Computed values

Formula	Space group	System	Theory	Result	measured
MoW₃S₇Se	#156	Sb incorporated on the Se sublattice, 1 in 4	PBE+D3(BJ)	lattice constant a 3.167 Å; lattice constant c 24.53 Å; mean distance from the doped site to its 3 nearest neighbours 2.772 Å; change in volume per atom 0.576 %	-
SnCdO₃	#155	N incorporated on the O sublattice (4-fold site), 8.33% N	GGA-PBEsol	lattice constant a 5.578 Å; lattice constant c 14.51 Å; mean distance from the doped site to its 4 nearest neighbours 2.170 Å; change in volume per atom 0.548 %	-
Be3CdS2Te2	R3m	-	GGA-PBE	lattice constant a 3.918 Å; lattice constant c 38.64 Å	-
ZrHfCN	#160	O incorporated on the N sublattice, 14.3% O	r²SCAN	lattice constant a 3.260 Å; lattice constant c 16.02 Å; mean distance from the doped site to its 6 nearest neighbours 2.371 Å; change in volume per atom 0.056 %	-
In₂AsSb	#99	Ge incorporated on the As sublattice (site 1 of 4), 1 in 8	GGA-PBE	lattice constant a 5.726 Å; lattice constant c 13.19 Å; mean distance from the doped site to its nearest neighbour 2.531 Å; change in volume per atom -0.251 %	-
NbTaO₅	#6	under +2.4% of biaxial strain in the (001) plane (on the ordered crystal's own axes)	GGA-PBEsol	lattice constant a 3.931 Å; lattice constant b 3.945 Å; lattice constant c 6.707 Å	-
Ag₃Ta	#221	-	GGA-PBE	lattice constant a 4.166 Å; density 11.59 g/cm³; mean distance to the nearest neighbour 2.946 Å; shortest distance between two atoms 2.946 Å	-
CuBaO₂	#63	N incorporated on the O sublattice (6-fold site), 6.25% N	r²SCAN	lattice constant a 3.998 Å; lattice constant b 16.51 Å; lattice constant c 4.016 Å; mean distance from the doped site to its nearest neighbour 1.849 Å; change in volume per atom 0.535 %	-
InNbTiC	#187	-	GGA-PBEsol	lattice constant a 3.110 Å; lattice constant c 14.30 Å	-
delta-TiN	-	F incorporated on the N sublattice, 1 in 16	GGA-PBEsol	lattice constant a 4.226 Å; mean distance from the doped site to its 6 nearest neighbours 2.299 Å; change in volume per atom 1.543 %	-
NiCo₂Si₆	#164	In incorporated on the Si sublattice (next to 1 Co and 3 Ni), 1 in 24	GGA-PBEsol	lattice constant a 3.794 Å; lattice constant c 9.285 Å; mean distance from the doped site to its 4 nearest neighbours 2.457 Å; change in volume per atom 2.157 %	-
polar orthorhombic HfO₂	#29	-	GGA-PBE	lattice constant a 5.267 Å; lattice constant b 5.048 Å; lattice constant c 5.079 Å	-
Ti₃Zr	#194	-	GGA-PBEsol	lattice constant a 5.971 Å; lattice constant c 4.696 Å; density 5.379 g/cm³; mean distance to the nearest neighbour 2.895 Å; shortest distance between two atoms 2.877 Å	-
wurtzite AlAs	-	-	GGA-PBEsol	lattice constant a 4.011 Å; lattice constant c 6.591 Å	-
CuAu-ordered Ga₂AsSb	-	-	GGA-PBE	lattice constant a 4.230 Å; lattice constant c 5.993 Å; density 5.206 g/cm³; mean distance to the nearest neighbour 2.564 Å; mean distance from Ga to its 4 nearest neighbours 2.593 Å	-
AlCu₃	#11	-	GGA-PBEsol	lattice constant a 4.254 Å; lattice constant b 2.729 Å; lattice constant c 8.623 Å	-
Hf₄C₃N	#123	O incorporated on the N sublattice, under +1.6% of biaxial strain in the (001) plane, 1 in 4	GGA-PBE	lattice constant a 4.693 Å; lattice constant c 4.592 Å; mean distance from the doped site to its 6 nearest neighbours 2.392 Å; change in volume per atom 0.061 %	-
RbFeS2	C2/c	-	GGA-PBEsol	lattice constant a 7.048 Å; lattice constant b 11.42 Å; lattice constant c 5.131 Å; density 3.546 g/cm³; mean distance to the nearest neighbour 2.428 Å; β of the conventional cell 111.2 °	a = 7.234, b = 11.739, c = 5.441 Å (295 K, powder X-ray diffraction, on the paper's own axes), density = 3.21 g/cm³ (X-ray density, X-ray diffraction)
YPO₄	-	(100)-oriented slab, about 10 Å thick	GGA-PBEsol	lattice constant a 5.995 Å; lattice constant b 6.880 Å; mean distance to the nearest neighbour 1.669 Å; height between the outermost atoms 9.274 Å	-
NbBiK₂O₆	#225	N incorporated on the O sublattice, 1 in 18	GGA-PBE	lattice constant a 8.284 Å; mean distance from the doped site to its 2 nearest neighbours 2.103 Å; change in volume per atom 1.304 %	-
Sn₃CuO₄	#99	Sb incorporated on the Sn sublattice (site 3 of 3), 1 in 12	rev-vdW-DF2	lattice constant a 3.870 Å; mean distance from the doped site to its 4 nearest neighbours 2.117 Å; change in volume per atom 0.111 %	-
W₃NbSe₈	#25	-	PBE+D3(BJ)	lattice constant a 3.315 Å; lattice constant b 12.63 Å; lattice constant c 5.742 Å	-
Sn₂TiKO₆	#38	-	GGA-PBEsol	lattice constant a 7.286 Å; lattice constant b 5.834 Å; lattice constant c 9.106 Å; density 3.607 g/cm³; mean distance to the nearest neighbour 2.004 Å; mean distance from Sn to its 4 nearest neighbours 2.016 Å	-
GeSiN₂O	#8	Sb incorporated on the Si sublattice, 1 in 6	GGA-PBEsol	lattice constant a 5.661 Å; lattice constant b 9.352 Å; lattice constant c 5.040 Å; mean distance from the doped site to its 4 nearest neighbours 2.042 Å; change in volume per atom 3.964 %	-